Ga$_{3}$W$_{2}$ (space group P4/m) was studied in PBEsol, where its volume equals 15.0 Å³/atom.
Measurements on Mg0.25Zn0.75O (alloy, wurtzite, P63mc) find a band gap of 3.8 eV (film, 300 K, optical absorption). ordered Mg$_{0.25}$Zn$_{0.75}$O (space group Pm) was studied in HSE06@PBE, where its calculated band gap equals 3.00 eV.